DFT results

rhombohedral GaIn4As4Sb in R3m | GGA-PBEsol (remark: without LO-TO splitting) | maximum zone-center phonon frequency (no LO-TO splitting) 245 1/cm
orthorhombic GeClBr in Pnma, lattice parameters set to GeClI values | r2SCAN+rVV10 (remark: without LO-TO splitting) | maximum zone-center phonon frequency (no LO-TO splitting) 312 1/cm
orthorhombic Au5Mo in Cmmm | GGA-PBEsol (remark: not the ground state; without LO-TO splitting) | maximum zone-center phonon frequency (no LO-TO splitting) 169 1/cm
tetragonal Ga3AgAs2Se2 in P-4m2, -1.2% (110) biaxial strain | HSE06 (remark: without LO-TO splitting) | maximum zone-center phonon frequency (no LO-TO splitting) 283 1/cm
monoclinic Al4N3P in Cm, shear strain of +2.25% between the [010] and [100] directions | GGA-PBEsol (remark: without LO-TO splitting) | maximum zone-center phonon frequency (no LO-TO splitting) 641 1/cm
Rh3Ir in Pm-3m | HISS (remark: without LO-TO splitting) | maximum zone-center phonon frequency (no LO-TO splitting) 243 1/cm
orthorhombic SnK2BrI3 in Immm | LDA (remark: without LO-TO splitting) | maximum zone-center phonon frequency (no LO-TO splitting) 131 1/cm
rhombohedral AlZnAsS in R3m | PET-OMAD-S (machine-learned potential) (remark: without LO-TO splitting) | maximum zone-center phonon frequency (no LO-TO splitting) 406 1/cm
cubic ScGd3O in Pm-3m, +1.2% (001) biaxial strain | r²SCAN (remark: not the ground state; without LO-TO splitting) | maximum zone-center phonon frequency (no LO-TO splitting) 271 1/cm
LuRu2P2 in I4/mmm | r²SCAN (remark: without LO-TO splitting) | maximum zone-center phonon frequency (no LO-TO splitting) 463 1/cm
CsHSe3 in P21 | HSE06 (remark: without LO-TO splitting) | maximum zone-center phonon frequency (no LO-TO splitting) 1913 1/cm
rock-salt InAs in Fm-3m, -1.5% uniaxial strain along [110] | GFN1-xTB (tight binding) (remark: without LO-TO splitting) | maximum zone-center phonon frequency (no LO-TO splitting) 210 1/cm; vs measured: unstrained InAs (zincblende, F-43m): highest zone-centre phonon 217.4 cm⁻¹ (300 K, polarized micro-Raman)